Calculated properties

LaSc2AlO6 (Pmn21) was studied in MACE-MPA-0 (machine-learned potential), where its ΔHf equals -3.35 eV atom⁻¹.
MnCoNi6 (R-3m) (4 GPa) was studied in PBEsol, where its total magnetic moment per atom equals 0.98 μB per atom.
Within HSE03, CuFeSeTe (Pmm2) is found to have a largest atomic spin magnetic moment of 3.500 Bohr magnetons.
Within PBE, CoNi4Si10 (Immm) is found to have an electronic density of states near the Fermi level (within about 0.4 eV) of 0.238 states/eV per atom.
Ti2HfCN2 (P3m1) was studied in MACE-MPA-0 (machine-learned potential) (remark: without LO-TO splitting), where its highest optical phonon frequency at Γ equals 582 cm-1.
ZrTiGe2 (Pmma) was studied in PET-OMat-S (machine-learned potential), where its GH equals 39.47 GPa, its isotropic Young's modulus in the Voigt–Reuss–Hill (VRH) scheme equals 105.9 GPa, its max. Γ phonon freq. (computed cell) equals 276.9 cm-1, its Poisson's ratio (Hill) equals 0.341, its longitudinal acoustic velocity (polycrystalline average) equals 4.981 km s⁻¹ and its transverse sound velocity vt of the polycrystalline aggregate equals 2.445 km s⁻¹.
Within PBE, a sheet of SbBiSeTe2 (remark: doubtful) is found to have an IP of 5.22 eV.
Within PBE, Cd4SSe2Te (Pm) (+1.5% uniaxial strain along [010], other dimensions held) is found to have a mean nearest-neighbour distance of 2.661 Å, a shortest Te–neighbor distance in the first coordination shell of 2.815 Å and a d_max from Te to its first coordination shell of 2.856 Å.
RuCo2Ni2Si10 (R-3m) (+2% biaxial strain in the (0001) plane) was studied in PBE, where its mean atomic volume equals 13.8 Å^3/atom.
KLiTe (P4/nmm) ((001) in-plane biaxial strain of -1.5%) was studied in rev-vdW-DF2 (remark: doubtful), where its harmonic mean of the directional hole effective masses equals 0.519 m_e.
Within r2SCAN, WTeMo2O12 (P4) ((100) in-plane biaxial strain of -2.25%) is found to have a strain energy per atom of 14.14 meV atom⁻¹ and a mean in-plane normal stress in the tension-positive convention of -8.084 GPa.
Within PET-OMat-S (machine-learned potential), Bh-ordered CoPt is found to have a GH of 91.35 GPa, an isotropic Young's modulus in the Voigt–Reuss–Hill (VRH) scheme of 239.0 GPa, a C11 of 351.9 GPa, a C12 of 144.3 GPa, a C13 of 137.3 GPa and a C33 of 329.9 GPa. Experimentally, CoPt (phase not stated) has a Young's modulus of 196.13 GPa (tempered after quenching, partly ordered).
Within PBEsol, In3BP2As2 (Pm) is found to have a mean distance between the boron site and the 4 closest atoms of 2.193 Å.
Within PBE, α-NaAlO2 (R-3m) (remark: without LO-TO splitting) is found to have a highest optical phonon frequency at Γ of 651 cm-1.
PbGe (F-43m) was studied in PET-OMAD-S (machine-learned potential), where its mean atomic volume equals 31.6 Å^3/atom.
A two-dimensional crystal of In2SeS was studied in r2SCAN, where its lowest optical-branch frequency at the BZ center (negative for an imaginary mode) equals 41.71 cm-1.
SnSi5Ge6 (C2) was studied in GFN1-xTB (tight binding), where its bulk modulus K equals 76 GPa.
Mn2NBr (R-3m) was studied in HSEsol (remark: not the ground state), where its largest atomic spin magnetic moment equals 3.843 Bohr magnetons.
CaHfFe4 (P-6m2) (treated as non-magnetic) was studied in PBE (remark: doubtful), where its relative energy vs. the run started from ferromagnetic order equals 228.8 meV per Fe atom.
A two-dimensional crystal of ScBiSe2Te was studied in AM05, where its calculated band-gap energy equals 0.77 eV.
Within PBE, Na8SeS3 (Pm-3m) is found to have a GH of 17.24 GPa, an isotropic Young's modulus in the Voigt–Reuss–Hill (VRH) scheme of 42.64 GPa, a C11 of 51.09 GPa, a C12 of 14.96 GPa and a C44 of 16.71 GPa.
Sn3S5Se (P3m1) (+2% axial strain in the [11-20] direction) was studied in PBE+D3, where its calculated band-gap energy equals 0.69 eV.
Within LDA, Fe3Mn (R-3m) is found to have a mean atomic volume of 10.3 Å^3/atom.
Within HSE06@PBE, a two-dimensional crystal of In4Se3S (remark: doubtful) is found to have a CBM depth below vacuum of 4.14 eV.
Within r2SCAN, fcc Cu is found to have a mean atomic volume of 11.5 Å^3/atom. When it is measured, the volume is 11.81 Å³/atom (diffraction).
Mn2PF (R-3m) was studied in PBE (remark: doubtful), where its harmonic mean of the directional hole effective masses equals 1.458 m_e.
Sc2AlGa3N6 (P2/m) was studied in r2SCAN, where its ΔHf equals -1.01 eV atom⁻¹.
monoclinic InSe (C2/m) was studied in PET-OMat-S (machine-learned potential) (remark: doubtful: it includes the strain energy of another functional's geometry), where its relative energy E_rel (reference: R3m structure) equals 45.14 meV atom⁻¹.
Within PBE, Ba2SnTiO6 (Fm-3m) is found to have a mean atomic volume of 13.7 Å^3/atom.
Within PBEsol, Mn3FeNi4 (P4/mmm) is found to have an electronic density of states near the Fermi level (within about 0.2 eV) of 0.788 states/eV per atom, an electron spin polarization in an energy window around EF of -48.38 % and a largest atomic spin magnetic moment of 3.405 Bohr magnetons.
MgZn6O7 (C2/m) (+2.4% axial strain in the [010] direction) was studied in PBEsol (remark: doubtful), where its harmonic mean of the directional hole effective masses equals 0.924 m_e.
Within rigid-ion Morse (force field), SrTiGeO5 (P21/c) ((001) in-plane biaxial strain of +1.2%) (remark: doubtful) is found to have a strain energy per atom of 2.363 meV atom⁻¹ and a mean in-plane normal stress in the tension-positive convention of 2.395 GPa.